PBEsol gives a (110)-oriented S5Sc6 surface (C2/m, no. 12) (15.5 Å film) a work function of 2.93 eV.
r²SCAN predicts that FeO4V (Imma, no. 74) has a largest spin moment on one atom of 3.969 μB. In the lab, FeO4V (P-1) shows an ordered moment of 4.51 μB (for Fe, the largest of three sites, along the ellipse's major axis, at 2 K, by neutron diffraction).